Computed values

Compound	Symmetry	System	experimental value	Theory	Mean atomic volume [A^3/atom]
wurtzite InN	P63mc	-	volume = 15.39 Å³/atom (diffraction)	PET-OMAD-S (machine-learned potential)	15.5
spinel Rh2MgO4	-	-	volume = 11.08 Å³/atom (diffraction)	PET-MAD-S 1.6 (machine-learned potential)	11.1
GaAlBa	No. 187	-	-	PET-OMAD-S (machine-learned potential)	28.9
BAl2As3	No. 156	-	-	DFT-PBE	20.4
WTaN	No. 129	-	-	DFT-PBEsol	12.3
zinc-blende AlP	No. 216	-	-	DFT-PBE	20.9
ordered Hf0.25Ti0.75C	No. 221	-	-	PET-OMAD-S (machine-learned potential)	10.6
cubic BN	-	-1.5% biaxial strain parallel to (001)	unstrained BN (F-43m): volume = 5.91 Å³/atom (diffraction)	DFT-PBEsol	5.7
alpha-AuTi	-	-	AuTi (Pm-3m): volume = 17.23 Å³/atom (diffraction)	MACE-MPA-0 (machine-learned potential)	16.8
Cs2AgAsBr6	Fm-3m	-	-	revTPSS	32.9
B2 CoAl	Pm-3m	-1% uniaxial strain along [001]	-	SevenNet-l3i5 (machine-learned potential)	11.6
TaW2	I4/mmm	-	-	DFT (LDA)	15.9
RuWN	No. 129	-	-	DFT (LDA)	11.1
RuTaCN	No. 156	-	-	DFT-PBEsol	10.5
rock-salt TaC	-	-	volume = 11.04 Å³/atom (diffraction)	PET-MAD-S 1.6 (machine-learned potential)	11.1
reidite (ZrSiO4)	-	-	volume = 9.81 Å³/atom (diffraction)	DFT-PBE	10.1